First-principles data

PBEsol predicts that cubic LiIrPtAl intermetallic (F-43m) has a volume per atom of 12.8 Å³/atom. r2SCAN gives hexagonal CaZnGa intermetallic (P-6m2) a volume per atom of 21.1 Å³/atom. HSE06 predicts that Li2HgI4 (I-4) has a volume per atom of 37.7 Å³/atom. PBEsol gives rhombohedral barium tungsten oxide (Ba3W2O9) (R-3c) a volume per atom of 14.5 Å³/atom. Experiment gives it a volume of 14.77 Å³/atom (diffraction). r2SCAN gives CdTc2O8 (P-3m1) a volume per atom of 17.9 Å³/atom. PBEsol predicts that monoclinic Na2H2O (Cm) has a volume per atom of 12.0 Å³/atom. r2SCAN+rVV10 predicts that hexagonal potassium mercury antimonide (KHgSb) (P63/mmc) has a volume per atom of 33.4 Å³/atom. r2SCAN+rVV10 predicts that ZnHfN2 (P63mc) has a volume per atom of 12.0 Å³/atom.